When cuprous iodide (CuI) (Cmme, #67) is calculated with HSE06+D3(BJ), the atomic volume is 28.7 A^3/atom. As measured, CuI (F-43m) has a volume of 29.08 Å³/atom (diffraction).
We ran SG4 on barium calcium arsenide (BaCaAs2) (P-6m2, #187) (+1% uniaxial deformation along [1-100]) and found that its atomic volume is 30.5 A^3/atom.
When vanadium molybdenum nitride (VMoN2) (Pnnm, #58) is calculated with PET-MAD-S 1.6 (machine-learned potential), the atomic volume is 9.4 A^3/atom.
We ran rVV10 on Sn3S3Se2Te (P3m1) and found that its atomic volume is 25.8 A^3/atom.
We ran DFT-PBEsol on GaIn4P3Sb2 (Imm2, #44) and found that its atomic volume is 27.7 A^3/atom.
We ran OFR2 on Rh3Sb (Pm-3m, #221) and found that its atomic volume is 14.9 A^3/atom.
We ran DFT (r2SCAN) on Al5As3Sb2 (I-4m2, #119) and found that its atomic volume is 25.4 A^3/atom.
When magnesium sodium indium selenide (Mg2NaInSe4) (Cm, #8) is calculated with DFT-PBEsol, the atomic volume is 27.7 A^3/atom.
When AsNi6Si (P4/mmm, #123) is calculated with r²SCAN+rVV10, the atomic volume is 10.7 A^3/atom.
When RbKAu4P2 (I-4) is calculated with rMS-RPBEl (remark: doubtful: it relaxed to a cell whose proportions differ from the given one's by over 8%), the atomic volume is 33.1 A^3/atom.
We ran PET-OMat-S (machine-learned potential) on rubidium vanadium fluoride (Rb2VF4) (I4/mmm, #139) and found that its atomic volume is 18.3 A^3/atom.
We ran LAK on La2AgAu (R3m) and found that its atomic volume is 33.0 A^3/atom.